Calculated properties

Compound, Space group, Functional, Volume per atom [Å3/atom], observed
BaAu3GaS4, I41/acd, r2SCAN, 26.4, -
MnAlF7, C2221, r²SCAN+U, 10.7, -
In3As5F12, Cc, r²SCAN+rVV10, 17.8, -
Al2MgSiO6, C2/m, r2SCAN, 9.3, -
Rh2Pd3Bi4 intermetallic, Cmcm, r²SCAN+rVV10, 20.5, -
scandium hafnium silicide Sc2HfSi, I-4, r2SCAN, 20.7, -
ErOHSe, Pnma, r²SCAN+rVV10, 15.9, -
titanium hydride TiH, F-43m, r²SCAN+rVV10, 10.0, -
Gd2Si2O7, P21/c, r2SCAN, 11.9, Gd2Si2O7 (P-1): volume = 12.29 Å³/atom (diffraction)
calcium iridium oxide CaIr2O5, Pnnm, r2SCAN, 11.4, -
Bi2MoO5, Cmmm, r²SCAN+rVV10, 16.6, -
potassium zirconium titanium telluride K9ZrTi8Te18, C2, r2SCAN, 30.9, -